DFT results

gurimite (barium orthovanadate) by DFT-r2SCAN → net moment 0.0 μB per atom
Fe-Rh compound Fe7Rh [No. 229], (111) face by DFT-r2SCAN → surface energy 2.7 J/m²
BaSrZnWO6 [No. 216] by DFT-r2SCAN → volume 13 Å³ per atom
Ca3Fe2Hf2SiO12 [No. 142] by r2SCAN+U → energy of formation -3.2 eV per atom
BaZn2O3 [Immm] by DD-r2SCANH with spin-orbit coupling → theoretical band gap 4.1 eV
molybdenum sulfide selenide [No. 164] by G0W0 from r2SCAN (with r2SCAN's spin-orbit coupling added) → theoretical least direct gap by G0W0 with spin-orbit coupling 1.81 eV, theoretical excess of the least direct gap over the band gap by G0W0 with spin-orbit coupling 0.60 eV
strontium gallium telluride SrGa2Te4 [No. 66] by r2SCAN+rVV10 → volume 33 Å³ per atom [experiment: volume 32.54 Å³/atom (diffraction)]
K2BeSe2 [Ibam] by DFT-HSE06 → theoretical least direct gap 3.88 eV